Compound & Symmetry & System & Method & Atomic volume [Å³/atom] & expt. \\
\hline
monoclinic HgMoO$_4$ & C2/c, monoclinic & (100)-plane biaxial strain: +2.4% & PBEsol & 14.0 & unstrained HgMoO4 (C2/c): volume 13.58 Å³/atom (diffraction) \\